DFT results

## Ca2Sn2AsP (P4mm)
r2SCAN results
E_form: -0.86 eV/atom

## bismuth scandium indium oxide Bi2ScInO (P4/mmm, #123)
HSE06 results
E_form: -0.69 eV/atom

## intermetallic Ti3NbAl2Ru6 (C2/m, #12)
PET-OMat-S (machine-learned potential) results
E_form: -0.70 eV/atom

## intermetallic IrGa (P63/mmc, #194)
MS1 results
E_form: -0.12 eV/atom
lab value: IrGa (Pm-3m): formation enthalpy = -86.6 kJ/mol (298 K, direct synthesis calorimetry)

## calcium tin lead telluride Ca3Sn2PbTe6 (C2/m, #12)
SCAN results
remark: doubtful: it includes the strain energy of another functional's geometry
E_form: -1.05 eV/atom

## intermetallic Sc2Pd2LiAu (Amm2, #38)
PBEsol results
E_form: -0.71 eV/atom

## B4Se4ClF3 (Amm2)
rVV10 results
E_form: -1.05 eV/atom

## cesium rubidium lead bromide CsRb3Pb4Br12 (Pm, #6)
r2SCAN-L results
remark: doubtful: it includes the strain energy of another functional's geometry
E_form: -1.55 eV/atom

## Pb3SeTe2 (C2/c, #15)
r2SCAN results
E_form: -0.55 eV/atom

## sodium calcium phosphide NaCaP (F-43m, #216)
RPA@r2SCAN results
E_form: -0.96 eV/atom

## Mo4TaCN4 (P3m1, #156)
rSCAN results
remark: doubtful: it includes the strain energy of another functional's geometry
E_form: -0.62 eV/atom

## tungsten platinum molybdenum sulfide WPtMo2S8 (P-6m2, #187)
LDA results
remark: doubtful: it includes the strain energy of another functional's geometry
E_form: -0.72 eV/atom

## zinc indium oxide Zn2In2O5 (R3m, #160)
rev-vdW-DF2 results
remark: doubtful: it includes the strain energy of another functional's geometry
E_form: -1.59 eV/atom

## Cd4S2SeTe (Cm, #8)
r2SCAN results
E_form: -0.72 eV/atom

## sodium lead selenide Na2PbSe2 (P-3m1, #164)
r2SCAN+D3(BJ) results
remark: doubtful: it includes the strain energy of another functional's geometry
E_form: -1.00 eV/atom

## scandium indium nitride Sc3InN4 (Pmmm, #47)
LDA results
E_form: -1.74 eV/atom